Calculated properties

| compound | space group | system | theory | remark | result | measured |
|---|---|---|---|---|---|---|
| cubic antiperovskite Ca3GeO | - | - | hybrid DFT (HSE06) | - | volume 21.1 Å3/atom | volume 21.14 Å³/atom (diffraction) |
| BiIn2Ni4SbTi4 | I-4, no. 82 | -1.5% (001) biaxial strain | DFT (r2SCAN) | - | lowest q = 0 optical phonon frequency ν_opt (minus sign if imaginary) 92.59 cm^-1 | - |
| BeZn3Te4 | I-42m | +1% biaxial strain in the (001) plane | r²SCAN+D3(BJ) | - | computed energy gap 2.25 eV | - |
| Ba3GaO | Pm-3m, no. 221 | - | PET-OMAD-S (machine-learned potential) | - | shear modulus (VRH average) 18.50 GPa; E_VRH 47.16 GPa; single-crystal elastic constant C11 62.17 GPa; single-crystal elastic constant C12 21.20 GPa; single-crystal elastic constant C44 17.29 GPa; Poisson's ratio (Voigt–Reuss–Hill average) 0.275 | - |
| B5P3Sb2 | R3m, no. 160 | - | PET-MAD-S 1.6 (machine-learned potential) | - | shear modulus (VRH average) 114.7 GPa; E_VRH 270.6 GPa; single-crystal elastic constant C11 301.9 GPa; single-crystal elastic constant C12 65.53 GPa; single-crystal elastic constant C13 45.49 GPa; single-crystal elastic constant C33 351.1 GPa | - |
| F6TiZn | R-3, no. 148 | - | r²SCAN+D3(BJ) | - | low-frequency dielectric constant 8.8 | - |
| As2Ba2Sr | P-3m1, no. 164 | - | DFT (r2SCAN) | - | single-crystal elastic constant C33 40.71 GPa; single-crystal elastic constant C44 20.38 GPa; frequency of the highest optical mode at Γ in the computed cell 143.8 cm^-1; ΔH_mix relative to Sr3As2 (P-3m1) and Ba3As2 (P-3m1) 36.74 meV atom⁻¹; Poisson's ratio (Voigt–Reuss–Hill average) 0.328; longitudinal sound velocity vl (polycrystalline) 3.284 km s⁻¹ | - |
| SSn2Te3 | P-3m1, no. 164 | - | rVV10 | - | volume 31.5 Å3/atom | - |
| NOV | P21/c, no. 14 | - | mBJ | doubtful | average electron effective mass 2.75 m_0 | - |
| HfZrO4 | Pmn21 | +1.5% uniaxial strain along [100] | DFT-PBEsol | - | lowest q = 0 optical phonon frequency ν_opt (minus sign if imaginary) 85.30 cm^-1; mean high-frequency relative permittivity 6.027; mean long-wavelength refractive index 2.455 | - |
| F4Tl2V | I4/mmm, no. 139 | - | hybrid DFT (HSE06) | - | magnetic moment 0.43 μB per atom | - |
| GeS3Zn | R-3, no. 148 | - | hybrid DFT (HSE06) | - | volume 20.5 Å3/atom | - |